formula  space group  experiment  method  density [g/cm³]  mean distance to the nearest neighbour [Å]  lattice constant a [Å]  lattice constant b [Å]  lattice constant c [Å]  mean distance from the S site to its 4 nearest neighbours [Å]
marcasite iron disulphide  Pnnm, #58  density = 4.9 g/cm³ (marcasite, mineral specific gravity), a = 4.445, b = 5.425, c = 3.386 Å (diffraction, on the paper's own axes)  PBE  4.855  2.234  4.450  5.425  3.399  2.252